DFT results

NbSiC2 (P63mc); SevenNet-l3i5 (machine-learned potential); second-order elastic constant C44: 43.57 GPa; Poisson's ratio ν_H in the Hill approximation: 0.353; longitudinal wave speed c_L in a polycrystal: 7.672 km/s; transverse acoustic velocity v_T in polycrystalline form: 3.655 km/s; Debye temperature Θ_D from the average sound velocity: 529.6 K
MoTaW (010) (Fmm2, #42), 11.5 Å thin film; DFT-PBE; work function φ: 4.65 eV
D022 InPd3 (100), 8.2 Å thin film; DFT-PBE (remark: doubtful: it includes the strain energy of another functional's geometry); surface energy σ: 1.26 J m⁻²
nickel monosilicide (Pmmn, #59); DFT (r2SCAN); atomic volume: 11.4 Å^3/atom; vs measured: NiSi (Pnma): volume = 12.10 Å³/atom (diffraction)
MgNiO2 (R-3m); DFT-PBEsol; largest local magnetic moment (spin contribution): 1.527 Bohr magnetons
ordered Sc0.25In0.75N (P4/mmm, #123), neutral V_In (site 2 of 2), -3% biaxial strain in the (001) plane, 32-atom supercell; DFT-PBEsol (remark: doubtful: the moment doesn't fit the electron count, so bands are partly filled on this k-mesh); theoretical largest E_g near the Fermi energy: 0.365 eV; theoretical E_LUMO − E_HOMO: 0.000 eV
Si4TiW (F222, #22); optB88-vdW; density of electronic states g(E) within roughly 0.2 eV on either side of the Fermi level: 0.328 states/eV per atom
As2CCa2Y2 (11-20) (P-6m2, #187), 10.4 Å thin film; PET-OMat-S (machine-learned potential); surface energy σ: 0.71 J m⁻²
AuMg3 (0001) (P6_3/mmc, #194), 17.0 Å thin film; DFT-PBE (remark: doubtful); density of electronic states g(E) within roughly 0.2 eV on either side of the Fermi level: 0.348 states/eV per atom
bcc indium (110), 13.4 Å thin film; DFT (LDA) (remark: doubtful); density of electronic states g(E) within roughly 0.2 eV on either side of the Fermi level: 0.535 states/eV per atom
rocksalt tantalum carbide (110), 4.7 Å thin film; DFT (r2SCAN); surface energy σ: 3.65 J m⁻²; vs measured: TaC (phase not stated): mean surface energy = 1.29 J/m² (1373 K)
theta-CuGa2, neutral V_Ga, supercell of 24 atoms; DFT (LDA); density of electronic states g(E) within roughly 0.4 eV on either side of the Fermi level: 0.309 states/eV per atom